Simulation summary

LiGaS<sub>2</sub> (space group #4), +2.4% uniaxial strain parallel to [100] by HSE06@PBE => computed energy gap 3.41 eV; vs experimental value: unstrained LiGaS2 (orthorhombic Pna21): band gap 4.15 eV (single crystal, optical absorption)
SrCd<sub>2</sub>S<sub>3</sub> (space group #65) by WC => computed energy gap 0.00 eV
BiSbS3, sheet by SCAN => computed energy gap 0.84 eV
Zr3Sc (space group Pm-3m) by vdW-DF-cx => computed energy gap 0.00 eV